Simulation summary

| Compound | Symmetry | Case | Functional | Cell volume per atom [Å³/atom] | measured |
|---|---|---|---|---|---|
| Mo2CuNiAl8 | P4/mmm, tetragonal | - | PBE | 17.6 | - |
| CdAg2Sn | F-43m, cubic | - | PET-OMat-S (machine-learned potential) | 21.3 | - |
| Pb2NiN2 | I4/mmm, tetragonal | P = 4 GPa | rev-vdW-DF2 | 16.3 | - |
| RhCo4Ag | P-6, hexagonal | +3% isotropic strain within the (10-10) plane | MACE-MPA-0 (machine-learned potential) | 13.3 | - |
| NiB | Pnma, orthorhombic | - | PBEsol | 7.9 | NiB (Cmcm): volume 8.02 Å³/atom (diffraction) |
| Ga4PAs2Sb | Cm, monoclinic | - | PBEsol | 23.8 | - |
| Mg4CGe | P4/mmm, tetragonal | - | PBEsol | 17.3 | - |
| Gd2Fe15Co2 | R-3m | - | PBE+U | 13.6 | - |
| ordered Na0.5Li2.5Bi | P3m1, trigonal | - | r2SCAN | 22.9 | - |
| GeScSbSe4 | I-4m2, tetragonal | - | PET-OMAD-S (machine-learned potential) | 24.2 | - |
| Mg5Zn2O7 | C2/m | +3% biaxial strain in the (100) plane | MACE-MPA-0+D3(BJ) (machine-learned potential) | 9.9 | - |
| MgCdZn2O4 | Cm, monoclinic | - | PBE+D3(BJ) | 13.3 | - |
| HfPtS2Se2 | P2/m, monoclinic | - | PBE+D3(BJ) | 21.4 | - |
| cubic Na3Bi | - | P = 2 GPa | r2SCAN | 25.4 | - |
| AlH3 | R-3c, rhombohedral | -0.8% isotropic strain within the (0001) plane | LDA | 7.7 | unstrained AlH3 (Pnnm): volume 9.52 Å³/atom (293 K, diffraction) |
| AsSb3SeTe5 | Cm | - | LDA | 29.3 | - |
| BiSbTe2 | P3m1, trigonal | -3.6% isotropic strain within the (0001) plane | PBE+D3 | 32.7 | - |
| Cu4SiP10 | R3m, rhombohedral | - | MACE-MPA-0 (machine-learned potential) | 16.8 | - |
| CoZnAsBr | R3m, rhombohedral | -1.2% isotropic strain within the (0001) plane | PET-MAD-S 1.6 (machine-learned potential) | 20.4 | - |
| CuPt7 | Fm-3m, cubic | ε_[110] = -0.5%, uniaxial | EAM (force field) | 14.5 | unstrained CuPt7 (Fm-3m): volume 14.77 Å³/atom (diffraction) |
| Cu2InGaO4 | P-3m1 | - | PBEsol | 12.4 | - |
| β-SrCN2 | R-3m | - | PET-OMAD-S (machine-learned potential) | 16.8 | volume 17.12 Å³/atom (293 K, diffraction) |
| GeSi5 | P3m1, trigonal | -1% isotropic strain within the (0001) plane | GFN1-xTB (tight binding) | 22.0 | - |
| LaPt4In | F-43m, cubic | -1% isotropic strain within the (001) plane | MACE-MPA-0 (machine-learned potential) | 19.2 | - |